Simulation summary

* β-trilithium tantalate (space group #15): HSE06 calculated widest gap near the Fermi level 6.202 eV, calculated gap between filled and empty levels 6.202 eV; vs lab value: smallest direct gap = 4.85 eV (diffuse reflectance)
* ordered Hf0.375Ti0.625Si (space group #6), neutral Ti-on-Hf antisite defect (site 1 of 3), 32-atom supercell, elemental reference states: PET-OMat-S (machine-learned potential) formation energy 0.11 eV
* manganese gallium silicide MnGaSi (space group #139), neutral interstitial O atom, 30-atom supercell: HSE06 density of states within about 0.4 eV of the Fermi level 0.224 states/eV per atom
* alpha-titanium aluminium carbide 312, As atom occupying an Al lattice site, 1 out of 8: PBEsol density of states within about 0.4 eV of the Fermi level 0.311 states/eV per atom
* WCr intermetallic (space group #74), (001) surface plane, t_film = 8.5 Å: HSE06 (remark: doubtful: it includes the strain energy of another functional's geometry) surface energy 3.67 J/m²
* cesium barium cadmium oxide Cs2BaCd2O4 (space group #12), (010) surface plane, t_film = 7.9 Å: PBEsol electron affinity 1.93 eV
* RhNiCu4 intermetallic (space group #123): PBEsol volume 11.6 Å³ per atom
* lithium silver carbide LiAgC2 (space group #187), (11-20) surface plane, t_film = 3.8 Å: PBEsol surface energy 0.27 J/m²
* Bi2Te3 (space group Pnma): HSE06+D3 calculated band gap 0.97 eV; vs lab value: Bi2Te3 (R-3m): band gap = 0.13 eV (298 K)
* Nb4InTe4Se4 (space group #216), neutral Nb-on-Se antisite defect, 52-atom supercell, elemental reference states: r2SCAN+SOC (remark: doubtful: it includes the strain energy of another functional's geometry) formation energy 3.68 eV
* LaCu2 intermetallic (space group #141), (110) surface plane, t_film = 12.7 Å: LDA work function 3.40 eV
* ScSb3Se4Te2 (space group #8): r2SCAN+D3(BJ) volume 28.2 Å³ per atom
* Ge7SiC4 (space group P3m1), neutral C vacancy (site 4 of 4), 36-atom cell: HSE06 density of states within about 0.4 eV of the Fermi level 0.163 states/eV per atom
* scandium copper indium oxide ScCu2InO4 (space group #12), Ni atom occupying a Cu lattice site (site 2 of 3), 1 out of 8: HISS calculated widest gap near the Fermi level 2.901 eV, calculated gap between filled and empty levels 2.901 eV, net spin moment of the cell 1 μB, largest spin moment on one atom 0.982 μB
* uranium bismuth oxide UBi2O6 (space group #164), (11-20) surface plane, t_film = 5.8 Å: HSE06 ionization energy 6.13 eV
* PbSi2Ge2O9 (space group #40): PBEsol formation energy -2.12 eV per atom
* ordered Cd0.4Zn0.6S0.6Se0.4 (space group #44): Stillinger-Weber (force field) lowest optical phonon at the zone centre (negative if imaginary) 54.68 cm⁻¹
* Y3CTe (space group #63), Hf atom occupying an Y lattice site (14-fold site), 1 out of 18: PBEsol density of states within about 0.4 eV of the Fermi level 0.741 states/eV per atom
* magnesium lead selenide MgPbSe2 (space group #12), (100) surface plane, t_film = 10.1 Å: rVV10 (remark: doubtful: it includes the strain energy of another functional's geometry) surface energy 0.78 J/m²
* LaYNiCu (space group Amm2), (010) surface, 3.8 Å film: r2SCAN density of states within about 0.2 eV of the Fermi level 0.929 states/eV per atom
* ordered Mg0.75Zn0.25O (space group #8): MACE-MPA-0 (machine-learned potential) volume 12.2 Å³ per atom
* Cu2ZnCdGa2S6 (space group P1): PET-OMat-S (machine-learned potential) transverse speed of sound in a polycrystal 2.625 km/s, elastic Debye temperature 320.0 K
* (100) ordered Mg0.2Cd0.4Hg0.4S surface (space group #44), t_film = 6.2 Å: HSE06 electron affinity 4.04 eV
* Sr2Pd intermetallic (space group #62), (001) surface plane, t_film = 14.5 Å: HSE06 density of states within about 0.4 eV of the Fermi level 0.497 states/eV per atom
* (001) AuCuSeS3 surface (space group #11), t_film = 15.3 Å: r2SCAN+rVV10 ionization energy 5.15 eV
* Sc3Zr3FeBi2 intermetallic (space group #189), neutral Sc vacancy, 27-atom supercell: HSE06 density of states within about 0.4 eV of the Fermi level 0.670 states/eV per atom
* scandium iron selenide Sc6FeSe2 (space group #189): HSE06 (remark: doubtful: it includes the strain energy of another functional's geometry) formation energy -0.65 eV per atom
* (11-20) NaCuBrI surface (space group #156), t_film = 8.7 Å: AM05 electron affinity 2.04 eV
* AgNi3In intermetallic (space group #12): SevenNet-0 (machine-learned potential) shear modulus (Hill average) 29.69 GPa, Young's modulus (Hill average) 82.39 GPa, Poisson's ratio (Hill average) 0.388, longitudinal speed of sound in a polycrystal 4.185 km/s, transverse speed of sound in a polycrystal 1.793 km/s, elastic Debye temperature 248.3 K
* Ti6CSb2 (space group #189), Cl atom occupying a C lattice site, 1 out of 6: PBEsol substitution energy 0.60 eV
* Cs4O5At (space group #79): HSEsol (remark: doubtful: the average over energy may be far from the value at the Fermi level itself, and can even change the other way) density of states within about 0.4 eV of the Fermi level 0.269 states/eV per atom
* SnMoTe4 (space group P-6m2), neutral Sn interstitial, 24-atom cell: rVV10 density of states within about 0.4 eV of the Fermi level 0.426 states/eV per atom